Crystal	Space group	System	Functional	Remark	Top optical phonon [cm-1]	experimental value
Ag₃Zn	Pm3̄m, cubic	cell parameters taken from Pt₃Zn	rev-vdW-DF2	without LO-TO splitting	219	-
SnSi₂S₆	C2, monoclinic	-	DFT-PBE	without LO-TO splitting	522	-
NbMoSe3S	P3m1	-	GFN1-xTB (tight binding)	without LO-TO splitting	350	-
Ti	P6/mmm	-0.8% biaxial strain in the (11-20) plane	EAM (force field)	without LO-TO splitting	288	-
RhCo2CuAl2	P-4m2	-	PET-OMat-S (machine-learned potential)	without LO-TO splitting	380	-
GeSiO₄	Cmmm, orthorhombic	cell parameters taken from SnSiO₄	DFT-r2SCAN	without LO-TO splitting	741	-
InAl₂Sb₃	P3m1, trigonal	under uniaxial strain of +1.5% in the [11̄00] direction	DFT-PBE	without LO-TO splitting	307	-
HfCoPdSi₂	Cmme, orthorhombic	-	PET-OMat-S (machine-learned potential)	without LO-TO splitting	519	-
BaFe₂SnO₆	R3, rhombohedral	-	rigid-ion Morse (force field)	without LO-TO splitting	802	-
SiSe₂	P3₁21, trigonal	biaxial ε∥ = +0.5%, (0001) plane	DFT-PBEsol	without LO-TO splitting	429	unstrained SiSe2 (bulk chain structure of edge-sharing tetrahedra, Ibam): highest zone-centre phonon = 515 cm⁻¹ (Raman)
PbBi₂SnO₆	R3, rhombohedral	-	MACE-MPA-0+D3(BJ) (machine-learned potential)	without LO-TO splitting	519	-
CdZnSSe	P3m1, trigonal	-	vdW-DF	without LO-TO splitting	323	-
In₂TeS	Fmmm, orthorhombic	-	SevenNet-l3i5 (machine-learned potential)	without LO-TO splitting	293	-
In2GeSiO7	Cm	-	MACE-MPA-0 (machine-learned potential)	without LO-TO splitting	1009	-
YSc₂N₃	C2/m, monoclinic	biaxial ε∥ = +1%, (001) plane	DFT-PBE	without LO-TO splitting	588	-
ZnAl₂Se₄	-	two-dimensional (2D) nanosheet, cell parameters taken from ZnAl₂S₄	DFT-PBE	without LO-TO splitting	486	-